Computed values

| Compound | Symmetry | System | Method | Remark | Calculated VBM–CBM gap [eV] | lab value |
|---|---|---|---|---|---|---|
| AsClFe2 | - | 2D sheet | HSE | - | 0.0 | - |
| AlCdInO4 | Imma, #74 | +3% biaxial strain in the (001) plane | HSE06@PBE | - | 2.7 | - |
| seifertite (silicon(IV) oxide) | Pbcn, #60 | - | HSEsol | - | 7.7 | SiO2 (phase not stated): band gap 8.95 eV |
| LiFePO4 | Pnma | - | HSE | not the ground state | 4.1 | - |
| stannite copper zinc tin selenide | - | - | HSE | - | 0.6 | Cu2ZnSnSe4 (I-4): band gap 1.0 eV |
| TiPtIr2Si4 | Pm | at 10 GPa | r²SCAN | - | 0.0 | - |
| AgCl2Li | R-3m, #166 | - | GGA-PBE | - | 2.5 | - |
| C3MoN3Ta5 | P3m1, #156 | +1% uniaxial strain along [11-20] | GGA-PBEsol | - | 0.0 | - |
| AlB3N4 | P-4m2, #115 | -3% biaxial strain in the (110) plane | GGA-PBE | - | 3.1 | - |
| CuAu-ordered Al0.5In0.5As | P-4m2, #115 | +1.6% uniaxial strain along [110], other dimensions held | PBEsol+D3 | - | 0.6 | - |
| cubic lanthanum aluminium oxide | Pm-3m, #221 | +3% uniaxial strain along [110], other dimensions held | r2SCAN+D4 | - | 3.8 | unstrained LaAlO3 (perovskite): band gap 5.6 eV (d-state bandgap) |
| PS3Si | Pc, #7 | - | HSE | - | 2.4 | - |
| bismuth sulphide (Bi2S3) | - | 2D sheet | HSE06@PBE | - | 1.7 | - |
| ordered Ge0.5Sn0.5Se2 | - | 2D sheet, +3.2% biaxial strain in its plane | PBE0@PBE | - | 1.6 | - |
| CrFeB8 | P2/m | +3% uniaxial strain along [100] | SCAN | - | 0.0 | - |
| HfZrSi2O8 | Amm2 | at 6 GPa | HSE06@PBE | - | 4.3 | - |
| ordered In0.25Ga0.25Al0.5P0.25As0.75 | Amm2, #38 | - | HSE06@PBE | - | 1.2 | - |
| ordered HgTe0.5S0.5 | P-4m2, #115 | - | BLYP | - | 0.0 | - |
| wurtzite AlP | P63mc | at 4 GPa | HSE06@PBE | - | 2.6 | AlP (phase not stated) at ambient pressure: band gap 2.45 eV (approximate) |
| aluminum orthotantalate (AlTaO4) | Pbcn, #60 | -1% uniaxial strain along [010] | HSE06@PBE | - | 5.3 | - |
| C2ErTa | R-3m, #166 | - | r²SCAN | - | 0.0 | - |
| wurtzite zinc monosulfide | - | started as wurtzite | r²SCAN | - | 2.8 | band gap 3.91 eV (2H, 2 K, gap at Gamma) |
| lanthanum scandium oxide (LaScO3) | P3m1, #156 | - | HSE | - | 5.2 | LaScO3 (Pnma): band gap 6.0 eV (onset of optical conductivity) |
| ordered Ga0.25Al0.75 | C2/m, #12 | - | revPBE | - | 0.0 | - |
| gallium(III) antimonide (GaSb) | - | - | B3PW91 | - | 0.7 | band gap 0.73 eV (zincblende, 300 K) |
| ordered In0.5GaAl0.5O3 | Cm, #8 | -0.8% biaxial strain in the (001) plane | PBE+D4 | - | 1.7 | - |
| ordered AlAs0.5Sb0.5 | R3m, #160 | +4.5% shear strain between [1-100] and [0001] | HSE06@PBE | - | 0.9 | - |
| kesterite-type copper zinc tin sulphide | - | - | DFT-LDA | - | 0.3 | - |
| B3P2N | Cmc21 | - | HSE06@PBE | - | 2.6 | - |
| PbSb2O6-type CaSb2O6 | P-31m | - | HSE06@PBE | - | 4.6 | band gap 3.6 eV (layered structure) |
| LaBiAl2O6 | Imm2 | - | DFT-LDA | - | 2.9 | - |
| HfVTiO6 | P3m1 | at 10 GPa | HSE | - | 0.0 | - |